Calculated properties

* Ag in Fm-3m: DFT (PBE) electronic density of states near the Fermi level (within about 0.4 eV) 0.311 states/eV per atom, free-carrier plasma energy averaged over all directions 8.987 eV, directionally averaged resistivity–mean free path product 8.691 10⁻¹⁶ Ω m²; vs experiment: plasma energy 9.2 eV (Drude fit with constant interband permittivity)
* tetragonal SrNbO<sub>3</sub> in P4/mbm: DFT (PBE) electronic density of states near the Fermi level (within about 0.4 eV) 0.240 states/eV per atom
* A15 Nb<sub>3</sub>Al: SCAN electronic density of states near the Fermi level (within about 0.4 eV) 1.240 states/eV per atom
* orthorhombic Au<sub>3</sub>Ag<sub>3</sub>Sn<sub>2</sub> in Amm2: DFT (PBE) (remark: doubtful) electronic density of states near the Fermi level (within about 0.4 eV) 0.309 states/eV per atom
* PdNiSi2 in P21/m: DFT (PBEsol) electronic density of states near the Fermi level (within about 0.4 eV) 0.320 states/eV per atom
* tetragonal Cu<sub>2</sub>Al<sub>3</sub> in I4/mmm, Cd atom occupying an Al lattice site (next to 8 Al and 4 Cu), on 1 of 15 sublattice sites: DFT (PBEsol) electronic density of states near the Fermi level (within about 0.4 eV) 0.337 states/eV per atom
* hexagonal LiCo<sub>2</sub> in P6<sub>3</sub>/mmc: r2SCAN meta-GGA electronic density of states near the Fermi level (within about 0.4 eV) 0.674 states/eV per atom, spin polarisation in the vicinity of the Fermi level -63.95 %, max. atomic spin moment m<sub>s</sub> 1.935 μB
* tetragonal LaZnSbS in P4/nmm: r2SCAN meta-GGA electronic density of states near the Fermi level (within about 0.4 eV) 0.113 states/eV per atom
* orthorhombic Si<sub>4</sub>C<sub>3</sub>Ge in Pmm2: DFT-LDA electronic density of states near the Fermi level (within about 0.4 eV) 0.103 states/eV per atom
* CSi3 in R-3: PBE+D2 electronic density of states near the Fermi level (within about 0.4 eV) 0.148 states/eV per atom
* tetragonal Fe2B in I4/mcm: r2SCAN meta-GGA electronic density of states near the Fermi level (within about 0.4 eV) 0.470 states/eV per atom, spin polarisation in the vicinity of the Fermi level -45.20 %, max. atomic spin moment m<sub>s</sub> 2.442 μB; vs experiment: ordered moment 1.9 μB (tetragonal CuAl2-type, for Fe)
* Zr2TiN3 in P2/m, Hf substituting for Zr (site 3 of 3), 1 in 8: optB88-vdW electronic density of states near the Fermi level (within about 0.4 eV) 0.393 states/eV per atom
* cubic HfIr<sub>3</sub> in Pm-3m: MS2 electronic density of states near the Fermi level (within about 0.4 eV) 0.731 states/eV per atom
* A15 Cr<sub>3</sub>Si, Ga atom occupying a Si lattice site, doped with 25% gallium: revPBE electronic density of states near the Fermi level (within about 0.4 eV) 0.724 states/eV per atom
* LaCo2C2 in I4/mmm, neutral La vacancy, 25-atom cell: r2SCAN meta-GGA electronic density of states near the Fermi level (within about 0.4 eV) 0.337 states/eV per atom
* trigonal Ta<sub>2</sub>WVP<sub>4</sub> in P3m1, Se atom occupying a P lattice site (next to 3 Ta and 3 W), doped with 25% selenium: MS2 electronic density of states near the Fermi level (within about 0.4 eV) 0.456 states/eV per atom
* GeC in Imm2: r2SCAN meta-GGA electronic density of states near the Fermi level (within about 0.4 eV) 0.278 states/eV per atom
* orthorhombic Ru<sub>2</sub>CoNi in Pmmm, Fe atom occupying a Ru lattice site, doped with 25% iron: RPBE electronic density of states near the Fermi level (within about 0.4 eV) 1.305 states/eV per atom, spin polarisation in the vicinity of the Fermi level -2.90 %, total spin magnetic moment of the cell 4.812 μB, max. atomic spin moment m<sub>s</sub> 2.420 μB
* cubic Nb in Im-3m, substitutional W, on 1 of 32 sublattice sites: DFT (PBEsol) (remark: doubtful) electronic density of states near the Fermi level (within about 0.4 eV) 1.312 states/eV per atom
* Rh2AgCu in P1: DFT-LDA electronic density of states near the Fermi level (within about 0.4 eV) 1.090 states/eV per atom
* Mo<sub>2</sub>GaC MAX phase in P6<sub>3</sub>/mmc, W atom occupying a Mo lattice site, doped with 6.25% tungsten: DFT (PBEsol) electronic density of states near the Fermi level (within about 0.4 eV) 0.576 states/eV per atom
* tetragonal Zn<sub>4</sub>ZrP<sub>2</sub>As<sub>2</sub> in P4/mmm, Te atom occupying an As lattice site (4-fold site), doped with 12.5% tellurium: DFT (PBEsol) electronic density of states near the Fermi level (within about 0.4 eV) 0.193 states/eV per atom
* Sn3Ge8C in Pm, neutral C interstitial, 24-atom cell: r2SCAN meta-GGA electronic density of states near the Fermi level (within about 0.4 eV) 0.162 states/eV per atom
* La3Ag4Sn4 in C2/m, Sr substituting for La (6-fold site), 1 in 9: DFT (PBEsol) electronic density of states near the Fermi level (within about 0.4 eV) 0.321 states/eV per atom